Compound  Space group  System  expt.  Theory  Remark  Result
ScCl3  R-3  -  volume 26.11 Å³/atom (293 K, diffraction)  r²SCAN+rVV10  -  V/N 25.6 A^3/atom
D88 Zr5Si3  -  -  Debye temperature 434 K (calorimetric, low-temperature specific heat)  DFT (r2SCAN)  -  longitudinal velocity of sound 6.57 km/s; shear sound velocity 3.90 km/s; Debye temperature 479 K
anglesite (PbSO4)  -  -  a = 8.48 Å (synchrotron powder XRD, on the paper's own axes)  BEEF-vdW  -  unit-cell parameter a 8.595 angstrom; cell length b 5.560 angstrom; cell length c 7.147 angstrom
HoNiSb  F-43m  -  -  RPBE  -  formation enthalpy -0.88 eV/atom
KCl  -  -  volume 30.94 Å³/atom (diffraction)  BLYP  -  V/N 33.8 A^3/atom
Mo10K3O30  C2/m  -  volume 14.08 Å³/atom (diffraction)  optB86b-vdW  -  V/N 14.1 A^3/atom
CdTe  -  -  zone-centre TO phonon 140 cm⁻¹ (cubic)  vdW-DF-cx  -  νTO(Γ) 140 cm^-1
Au2Y  I4/mmm  -  a = 3.691, c = 8.959 Å (MoSi2 type)  DFT-PBE  -  unit-cell parameter a 3.751 angstrom; cell length c 9.071 angstrom
cubic Hf3N4  I-43d  -  band gap 2.05 eV (soft X-ray absorption and emission spectroscopy)  r²SCAN+D3  -  calculated minimum direct band gap 1.36 eV
orthorhombic ZnGeN2  Pna21  -  volume 11.40 Å³/atom (diffraction)  optB88-vdW  -  V/N 11.7 A^3/atom
L12 Pt3Tm  -  -  -  r²SCAN+rVV10  4f moments left out  magnetic moment per atom 0.00 μB per atom
Cr3Si-type V3Ge  -  -  a = 4.759 Å (β-W type)  revPBE+D3  -  unit-cell parameter a 4.663 angstrom
monazite-type SrSeO4  -  -  volume 14.52 Å³/atom (diffraction)  r²SCAN+D3  -  V/N 14.3 A^3/atom
Zn2GeO4  R-3  -  volume 13.41 Å³/atom (diffraction)  revPBE  -  V/N 14.2 A^3/atom
perovskite MnTbO3  -  -  smallest direct gap 1.7 eV (single crystal, 295 K, ellipsometry)  r²SCAN0  4f levels left out  calculated minimum direct band gap 4.20 eV
xenotime YPO4  I41/amd  on the r2SCAN structure  optical gap 8.55 eV (powder, 7 K, exciton peak in VUV luminescence excitation spectrum)  G0W0@r²SCAN  -  calculated minimum direct band gap 9.29 eV